First-principles data

Calculations on monoclinic CdAsP in C2, No. 5 with DFT (r2SCAN) (remark: doubtful) yield a directionally averaged hole effective mass (harmonic mean) of 0.691 m₀.

Calculations on orthorhombic CO$_{2}$ in Pna2$_{1}$, No. 33 with HSE06+BSE yield an exciton binding energy (lowest direct state) of 1.689 eV, an E$_{X}$ (lowest bright state) of 8.737 eV and a refractive index at 589 nm including excitonic effects of 1.810. Experiment gives CO2 (solid, Pa-3) a refractive index of 1.41 (at 589 nm).

Calculations on monoclinic InGa$_{2}$AlSb$_{2}$As$_{2}$ in Cm, No. 8 (-2% uniaxial strain along [001]) with hybrid DFT (HSE06) yield a calculated bandgap energy of 0.88 eV.

Calculations on tetragonal Ti$_{2}$PdNiZn$_{2}$In$_{2}$ in P$\bar{4}$m2, No. 115 with DFT (LDA) yield a formation energy of -0.32 eV/atom.

Calculations on tetragonal TiNiPd$_{2}$ in P4/mmm, No. 123 (at 6 GPa) with hybrid DFT (HSE06) yield a DOS near E$_{F}$ (about ±0.2 eV) of 0.265 states/eV per atom and a mean Fermi speed of 3.280 10⁵ m/s.

Calculations on rhombohedral BeHg$_{3}$Te$_{3}$S in R3m, No. 160 with r²SCAN+SOC yield an atomic volume of 29.2 A^3/atom.

With DFT (r2SCAN), we obtain for Cd2Sb2O7 in C2/m a shear sound speed (polycrystalline) of 2.112 km/s and a Debye temperature Θ$_{D}$ from the average sound velocity of 283.7 K.

With DFT (PBEsol), we obtain for tetragonal Ti$_{2}$HfZn in I4/mmm, No. 139 a formation energy of -0.09 eV/atom.

With DFT (r2SCAN), we obtain for PbCl2-type BaF$_{2}$ a Hill shear modulus of 21.17 GPa, a Hill Young's modulus E$_{H}$ of 57.02 GPa, a Poisson's ratio (Hill) of 0.347, a polycrystalline P-wave velocity of 4.066 km/s and a shear sound speed (polycrystalline) of 1.970 km/s. As measured, BaF2 (Fm-3m) has a shear modulus of 25.5 GPa (298 K, Hill average of single-crystal elastic constants, ultrasonic) and a Young's modulus of 65.4 GPa (298 K, Hill average of single-crystal elastic constants). As measured, BaF2 (cubic, Fm-3m) has a Poisson's ratio of 0.31 (polycrystal, 293 K). As measured, BaF2 (fluorite, Fm-3m) has a longitudinal speed of sound of 4.342 km/s (298 K, Hill average, pulse superposition) and a transverse speed of sound of 2.284 km/s (298 K, Hill average, pulse superposition).

With DFT (LDA), we obtain for hexagonal Mg$_{6}$SeS$_{5}$ in P$\bar{6}$2m, No. 189 a directionally averaged hole effective mass (harmonic mean) of 0.532 m₀.

With PET-MAD-S 1.6+D3(BJ) (machine-learned potential), we obtain for monoclinic Se in P2$_{1}$, No. 4 (remark: doubtful) a lowest zone-center optical phonon frequency (negative if imaginary) of 43.04 1/cm.

With RPA@r²SCAN, we obtain for orthorhombic Y$_{2}$BC$_{3}$ in Imm2, No. 44 (remark: doubtful: the cell and its end members may not have kept one structure) a ΔH$_{mix}$ relative to YB$_{2}$ (P6/mmm) and YC$_{2}$ (P6/mmm) of 225.9 meV per atom.

With SevenNet-l3i5 (machine-learned potential), we obtain for monoclinic TiNi$_{3}$Pt in Cm, No. 8 a shear sound speed (polycrystalline) of 2.290 km/s and a Debye temperature Θ$_{D}$ from the average sound velocity of 329.8 K.

Calculations on cubic perovskite LaFeO$_{3}$ with LAK yield a magnetization M of 0.92 Bohr magnetons per atom. Experimentally, LaFeO3 (orthorhombic perovskite, Pnma) has a saturation moment per atom of 0.0088 μB (single crystal, in a saturating field, weak ferromagnetic moment of canted antiferromagnet).

Calculations on MgPb2HgTe4 in Pm with PET-OMat-S (machine-learned potential) yield a lowest zone-center optical phonon frequency (negative if imaginary) of 17.69 1/cm.

With WC, we obtain for zircon-type LuVO$_{4}$ (-1% uniaxial strain along [110]) a calculated smallest valence-to-conduction band gap at the same k-point of 2.879 eV. As measured, LuVO4 (I41/amd) has an optical gap of 3.76 eV (at an unstated temperature, by optical absorption, on a single crystal).

With DFT (PBEsol), we obtain for tetragonal Ca$_{2}$AgInSe$_{4}$ in I$\bar{4}$2m, No. 121 a lowest zone-center optical phonon frequency (negative if imaginary) of 33.53 1/cm, a mean electronic dielectric constant ε$_{∞}$ of 5.959 and a polarization-averaged long-wavelength refractive index of 2.441.

With DFT (r2SCAN), we obtain for monoclinic CaMg$_{3}$H$_{4}$N$_{4}$ in P2, No. 3 a lowest zone-center optical phonon frequency (negative if imaginary) of 176.7 1/cm.

With DFT (r2SCAN), we obtain for orthorhombic MnAu$_{5}$ in Cmmm, No. 65 a formation energy of -0.15 eV/atom.

With optB88-vdW, we obtain for orthorhombic In$_{3}$GaAlP$_{5}$ in Imm2, No. 44 a m$_{e}$* of 0.09 m₀.

With DFT (LDA), we obtain for CdHg4STe4 in Imm2 a lowest zone-center optical phonon frequency (negative if imaginary) of 15.00 1/cm.

With DFT (PBEsol), we obtain for monoclinic CdMg$_{3}$S$_{2}$Te$_{2}$ in Pm, No. 6 (+1.5% biaxial strain in the (001) plane) (remark: without LO-TO splitting) a highest Γ-point phonon frequency of 342 1/cm.

Calculations on orthorhombic Ti$_{2}$TaCN$_{2}$ in Imm2, No. 44 with DFT (PBEsol) yield a calculated bandgap energy of 0.00 eV.

Calculations on trigonal SnSSe in P3m1, No. 156 with r²SCAN+D3(BJ) yield a lowest zone-center optical phonon frequency (negative if imaginary) of 19.41 1/cm.

With GFN1-xTB (tight binding), we obtain for rock-salt PbSe in Fm-3m (+0.5% biaxial strain in the (110) plane) an E$_{strain}$ of 0.709 meV per atom and an average in-plane stress (σ$_{xx}$ + σ$_{yy}$)/2 (tensile > 0) of 0.857 GPa.

Calculations on trigonal Ga$_{6}$Se$_{5}$S in P3m1, No. 156 (at 1.5 GPa) with r²SCAN+D3(BJ) (remark: without LO-TO splitting) yield a highest Γ-point phonon frequency of 337 1/cm.

Calculations on trigonal GaAl$_{2}$Sb$_{3}$ in P31m, No. 157 with DFT (r2SCAN) yield a lowest zone-center optical phonon frequency (negative if imaginary) of 48.23 1/cm, a mean phonon thermal conductivity κ$_{ph}$ at a temperature of 300 K of 36.02 W/m·K, a κ$_{ph}$(300 K) perpendicular to the c axis of 36.00 W/m·K, a κ$_{L}$,c(300 K) of 36.06 W/m·K and an average lattice thermal conductivity of the isotopically pure crystal at 300 K of 36.76 W/m·K.

With DFT (LDA), we obtain for Ga2AlB3N2P4 in Cm (remark: doubtful: the gap is so narrow that the bands may be crossed or inverted) a calculated bandgap energy of 0.06 eV.

With DFT (r2SCAN), we obtain for monoclinic Sr$_{4}$MnPdO$_{6}$ in C2/m, No. 12 a density of 5.658 g/cm3, a ⟨d$_{NN}$⟩ of 2.149 Å, a lattice parameter a of 5.291 Å, a lattice constant b of 12.82 Å, a c lattice constant of 5.292 Å and a conventional-cell β of 96.47 degrees.

With DFT (PBEsol), we obtain for GaAlN2 in Pmmn (at 8 GPa) an atomic volume of 8.6 A^3/atom.

With DFT (PBEsol), we obtain for tetragonal Cu$_{2}$GaGe$_{3}$ in P$\bar{4}$m2, No. 115 a DOS near E$_{F}$ (about ±0.2 eV) of 0.269 states/eV per atom, an orientationally averaged unscreened plasma frequency of 7.496 eV, a free-carrier plasma energy in the ab plane of 7.424 eV, a ħω_p,c of 7.640 eV, a ρ$_{0λ}$ averaged over transport directions of 9.136 10⁻¹⁶ Ω m² and a resistivity–mean free path product in the basal plane of 9.051 10⁻¹⁶ Ω m².

Calculations on rhombohedral Sr$_{2}$BiSbO$_{6}$ in R$\bar{3}$, No. 148 with hybrid DFT (HSE06) (remark: without LO-TO splitting) yield a highest Γ-point phonon frequency of 700 1/cm.